Computed values

[r²SCAN+rVV10] Si3As (space group P-3m1, trigonal): net magnetic moment μ = 0.00 μB/atom
[LDA] BaZn3Al2 (space group Pnma): formation energy = -0.23 eV atom⁻¹
[r2SCAN] Sr12GdBi10Cu12ScS36 (space group Pm), (011) surface: surface energy γ = 0.42 J/m²
[an optimally tuned hybrid (PBE-based, with a spin-orbit correction)] rutile-type ZnF2: computed energy difference ΔEg between the smallest direct and fundamental band gaps using the optimally tuned (OT) hybrid = 0.05 eV
[r2SCAN] Gd3ZrO5N (space group Cmc21, orthorhombic), (110) face: surface energy γ = 1.09 J/m²
[r2SCAN] Na3V5O14 (space group P31m, trigonal): V/N = 14.0 Å3/atom
[r²SCAN+rVV10] Hg2BeBr2Cl2 (space group C2): shear modulus of elasticity = 6 GPa, Young's modulus (Y) = 16 GPa
[PBEsol] Cr3Si (space group Pm-3n): V/N = 11.1 Å3/atom [measured: volume = 11.81 Å³/atom (diffraction)]
[r2SCAN] Ti5NbC4 (space group C2/m, monoclinic), dilute Cu solute: copper heat of solution = 1.38 eV, Cu dissolution enthalpy under solute-saturated conditions = 1.42 eV, Cu-induced volume change per dopant atom = 9.2 Å^3, change in heat of solution ΔH_sol on going from the elemental reference to saturation = 0.04 eV
[r2SCAN] Sc16Pt7Ge8 (space group P1): net magnetic moment μ = 0.00 μB/atom
[G₀W₀@r²SCAN (with r²SCAN's spin-orbit coupling added)] KBaHgSeSF (space group Pmmn): computed lowest direct energy gap at the G0W0 level including spin–orbit interaction = 2.20 eV, lowest direct bandgap relative to the fundamental bandgap (one-shot GW with spin-orbit interaction) = 0.01 eV
[r2SCAN] Ni2In3 (space group P-3m1, trigonal), (01-12) face, spin polarization neglected: surface energy γ = 1.18 J/m²
[r²SCAN+rVV10] Zr2S (space group Pnma, orthorhombic), (302) face (remark: perhaps lowered by a distortion): surface energy γ = 1.70 J/m²
[r²SCAN+rVV10] Ba3Ca2As3 (space group P63/mcm, hexagonal): density = 4.63 g/cm³, decomposition energy (negative if stable) = 87 meV per atom, atomisation energy per atom = 3.76 eV atom⁻¹
[r2SCAN] Rb4W4O13 (space group Cmcm, orthorhombic): B0 = 115 GPa
[r2SCAN] NiPt3Al4 (space group R3, rhombohedral), (10-11) face, spin polarization neglected: surface energy γ = 1.64 J/m²